Calculated properties

According to HSE, Cu3AgCd2Si2Se8 in C2 has an E<sub>form</sub> of -0.5 eV atom⁻¹.

According to GGA-PBEsol, Zn<sub>2</sub>PbTl<sub>2</sub>S<sub>4</sub> in C2/m has a volume of 24 Å³/atom.

At the GGA-PBEsol level, YNiAlGa in Cmc21 shows a volume of 17 Å³/atom.

According to HSE, ZnTe in P6422 (at 4 GPa) has a volume change of -6.354 %.

According to HSE06+D3(BJ), NiS<sub>2</sub> in P-3m1 has a calculated E<sub>g</sub> of 0.0 eV. Experimentally, NiS2 (vaesite, Pa-3) has a band gap of 0.3 eV (300 K, approximate value).

According to GGA-PBEsol, MnB in I4<sub>1</sub>/amd has a volume of 8 Å³/atom. When MnB (Pnma) is measured, the volume is 8.58 Å³/atom (diffraction).

According to r²SCAN, MnGeO<sub>4</sub> in C2/m (remark: doubtful: it includes the strain energy of another functional's geometry) has an E<sub>form</sub> of -1.8 eV atom⁻¹.

At the SevenNet-0 (machine-learned potential) level, Ni<sub>7</sub>Nb in Fm-3m shows a volume of 12 Å³/atom.

At the GGA-PBEsol level, LuCaNaH<sub>6</sub> in P-6 (+1.6% biaxial strain in (11-20), no Poisson relaxation) (remark: doubtful) shows an electron effective mass m* of 1.05 mₑ.

At the MS2 level, PbHg<sub>3</sub>S<sub>2</sub>Se<sub>2</sub> in Cmm2 shows a calculated E<sub>g</sub> of 0.6 eV.

At the GGA-PBEsol level, Ir<sub>5</sub>Ca in P6/mmm (at the lattice parameters of CaCo<sub>5</sub>) shows a density of electronic states g(E) within roughly 0.2 eV on either side of the Fermi level of 1.008 states/eV per atom.

According to BEEF-vdW, Ag<sub>3</sub>Hf<sub>5</sub> in P4/mmm has an E<sub>form</sub> of 0.0 eV atom⁻¹.